First-principles data

CsLiCdO2 in No. 156 was studied in MS-PBEl, where its hole conductivity effective mass (directional harmonic mean) equals 1.068 mₑ.

Within HSE06 hybrid DFT, Cs3FBr2 in No. 164 is found to have an enthalpy of formation of -2.18 eV atom⁻¹.

Within PET-MAD-S 1.6 (machine-learned potential), hcp In is found to have a volume per atom of 26.1 A^3/atom. As measured, In (I4/mmm) has a volume of 25.49 Å³/atom (diffraction).

ordered W2Al0.25Ga0.75 in No. 71 was studied in r2SCAN meta-GGA (remark: doubtful: the average over energy may be far from the value at the Fermi level itself, and can even change the other way), where its density of states N(E) averaged over approximately EF ± 0.4 eV equals 0.611 states/eV per atom.

Within DFT (PBEsol), monoclinic ZrMo2O8 in No. 15 (-2% strain applied along the [100] axis) is found to have a lowest zone-centre optic mode frequency (negative when imaginary) of 67.44 cm^-1, an average high-frequency dielectric constant of 4.905 and a static refractive index n(0) averaged over directions of 2.215.

Heusler NbCo2Al in No. 225 ([001], [110] shear strain component = +3%) was studied in r2SCAN meta-GGA, where its magnetic moment per atom equals 0.50 μB per atom. As measured, unstrained NbCo2Al (L2_1, Fm-3m) has a saturation moment per atom of 0.338 μB.

HfAs in No. 129 was studied in AM05, where its volume per atom equals 19.2 A^3/atom.

Hf2Zr8CuAu in I4/mmm was studied in r2SCAN meta-GGA, where its density equals 8.609 g/cm³, its average distance from each atom to its closest neighbor equals 3.050 Å, its lattice parameter a equals 4.538 Å, its c equals 25.23 Å, its Cu–neighbour distance averaged over the 12 closest atoms equals 3.018 Å and its Au–neighbour distance averaged over the 12 closest atoms equals 3.018 Å.

CsLiCu2Br4 in I222 (+1% uniaxial strain along [100], other dimensions held) was studied in HSE06 hybrid DFT, where its calculated Eg equals 3.71 eV.

L12 VIr3 was studied in CHGNet 0.3.0 (machine-learned potential), where its lowest zone-centre optic mode frequency (negative when imaginary) equals 56.76 cm^-1.

Hg4ZnSTe4 in No. 8 was studied in r2SCAN meta-GGA, where its volume per atom equals 31.9 A^3/atom.

Within r2SCAN meta-GGA, ordered Hf1.5Ti1.5In in No. 21 is found to have a calculated Eg of 0.00 eV.

Within DFT (PBEsol), In2C3N6 in No. 155 is found to have a me* of 1.43 mₑ.

Bi3ScS3Te3 in No. 6 was studied in r2SCAN+D3(BJ)-ATM, where its volume per atom equals 29.6 A^3/atom.

Ga4PAs2Sb in No. 160 was studied in DFT (PBEsol), where its C44 equals 35.34 GPa, its VRH Poisson's ratio equals 0.256, its empirically predicted hardness HV equals 5.784 GPa, its longitudinal acoustic velocity (polycrystalline average) equals 4.761 km s⁻¹, its aggregate shear-wave velocity VS equals 2.727 km s⁻¹ and its elastic Debye temperature θD equals 315.2 K.

full-Heusler TaFe2Al in No. 225 (biaxial ε∥ = +2.4%, (110) plane) was studied in HSE12s, where its calculated Eg equals 1.47 eV.

Within r2SCAN meta-GGA, Mg6SSe5 in No. 12 is found to have a lattice parameter a of 6.649 Å, a unit cell dimension b of 11.52 Å, a c of 6.647 Å, a density of 3.963 g/cm³, an average distance from each atom to its closest neighbor of 2.679 Å and an angle β between the conventional lattice vectors a and c of 109.5 degrees.

Within r2SCAN meta-GGA, Cu2CdVS2Se2 in No. 42 is found to have a volume per atom of 21.2 A^3/atom.

DyHBr2 in No. 194 was studied in HSE06+D3(BJ), where its volume per atom equals 20.9 A^3/atom.

Within G0W0+BSE, ScNbO4 in No. 12 (biaxial ε∥ = +2.4%, (001) plane) is found to have an electron–hole binding energy of the lowest direct excitonic state of 0.957 eV, a lowest bright exciton energy of 4.753 eV and an index of refraction n at a wavelength of 589 nm accounting for electron-hole attraction of 2.143.

LaCu2Ag3 in P6/mmm was studied in DFT (PBEsol), where its density of states N(E) averaged over approximately EF ± 0.2 eV equals 0.676 states/eV per atom, its polycrystalline shear modulus in the Voigt-Reuss-Hill approximation equals 33.63 GPa, its Young's modulus E in the Hill approximation equals 90.77 GPa, its C11 equals 147.1 GPa, its C12 equals 77.63 GPa and its C13 equals 78.11 GPa.

Within DFT (PBEsol), NbNi2 in No. 191 is found to have a density of states N(E) averaged over approximately EF ± 0.2 eV of 1.346 states/eV per atom and an average electron speed at the Fermi level of 3.187 10⁵ m/s.

Within MACE-MPA-0 (machine-learned potential), Ta2PtPd in Amm2 (remark: without LO-TO splitting) is found to have a highest Γ-point phonon frequency of 177 cm^-1.

Within r2SCAN+SOC, LuNbSe4 in C2/c is found to have an enthalpy of formation of -1.23 eV atom⁻¹.